Simulation summary

- Ag$_{2}$AlCo in R-3m: EAM (force field) (remark: without LO-TO splitting) highest phonon wavenumber at q = 0 (without LO–TO splitting) 261 1/cm
- Mg$_{3}$O$_{7}$Zn$_{4}$ in Imm2: MACE-MPA-0+D3(BJ) (machine-learned potential) volume 12 Å³ per atom
- CGe$_{2}$Si$_{2}$Sn in Imm2, uniaxial strain ε = +1.6% along [010]: DFT (PBE) computed band gap 0.0 eV
- thorium oxide sulfide in P4/nmm: DFT (LDA) volume 17 Å³ per atom; vs measured: volume 17.66 Å³/atom (diffraction)
- Ca$_{2}$O$_{8}$TeW in I-4, under biaxial strain of -3% in the (100) plane: DFT (r2SCAN) volume 13 Å³ per atom
- FeLaSi in P4/nmm, uniaxial strain ε = -4.5% along [001]: DFT (PBEsol) minimum optical phonon frequency ω$_{min}$ at the Γ point (imaginary modes negative) 98.46 1/cm
- carbon in R-3m, under biaxial strain of +2% in the (0001) plane: hybrid DFT (HSE06) computed band gap 0.0 eV; vs measured: unstrained C (diamond): band gap 5.5 eV (indirect, CVD diamond, EELS)
- Ni$_{3}$Sn$_{4}$ in C2/m, under biaxial strain of +0.5% in the (001) plane: AM05 N(E) within ~0.2 eV of E$_{F}$ 0.415 states/eV per atom
- AlAs$_{2}$In$_{3}$P$_{2}$ in Pmm2: DFT (r2SCAN) heat of formation -0.4 eV per atom
- h-scandium(III) nitride in P6$_{3}$/mmc: PET-OMAD-S+D3(BJ) (machine-learned potential) (remark: without LO-TO splitting) highest phonon wavenumber at q = 0 (without LO–TO splitting) 527 1/cm; vs measured: ScN (Fm-3m): highest zone-centre phonon 340.7 cm⁻¹ (film, spectroscopic ellipsometry)
- Ga$_{2}$InN$_{3}$ in C222: GFN1-xTB (tight binding) energy relative to the I-4m2 ordering -6.807 meV atom⁻¹
- AlAs$_{2}$Ga in P3m1, lattice parameters set to GaAlP$_{2}$ values: HSE06@PBE computed smallest direct gap 2.073 eV
- BrSbZn$_{2}$ in P3m1, uniaxial strain ε = +2% along [1-100]: rev-vdW-DF2 N(E) within ~0.2 eV of E$_{F}$ 0.137 states/eV per atom
- Cl$_{6}$Cs$_{2}$Ta in Fm-3m: DFT (r2SCAN) bulk elastic modulus 13 GPa
- HgZnTe2 in R3m, +3% biaxial strain in the (0001) plane: RPBE computed band gap 0.1 eV
- AlIn$_{2}$N$_{4}$Sc in P2/m, under biaxial strain of -2% in the (001) plane: DFT (PBEsol) volume 11 Å³ per atom
- Co$_{2}$FeNi in P4mm: DFT (PBE) N(E) within ~0.2 eV of E$_{F}$ 0.853 states/eV per atom, Fermi velocity averaged over the Fermi surface 3.293 10⁵ m/s, DOS spin polarization near E$_{F}$ -60.77 %, largest atomic spin magnetic moment 2.627 μB, orientationally averaged unscreened plasma frequency 6.062 eV, free-carrier plasma energy in the ab plane 6.295 eV
- wurtzite AlP in P63mc, +3% uniaxial strain along [11-20], other dimensions held: GW (G₀W₀@PBE) computed band gap 2.4 eV; vs measured: unstrained AlP (F-43m): band gap 2.45 eV (300 K)
- Lu2GaScSe6 in P-6m2: DFT (LDA) volume 25 Å³ per atom
- ditantalum pentoxide in Cm: DFT (PBEsol) CBM effective mass 2.38 m_e
- BaCaHf$_{2}$O$_{6}$ in P4/mmm: LAK (remark: doubtful) hole conductivity effective mass (directional harmonic mean) 1.305 m_e
- CrTiWN3 in P-3m1: WC magnetization M 0.3 μ_B/atom
- MoNbS$_{4}$, 2D sheet: DFT (PBEsol) WF 6.0 eV
- C$_{5}$GeSi$_{4}$ in R3m: DFT (PBE) (remark: without LO-TO splitting) highest phonon wavenumber at q = 0 (without LO–TO splitting) 899 1/cm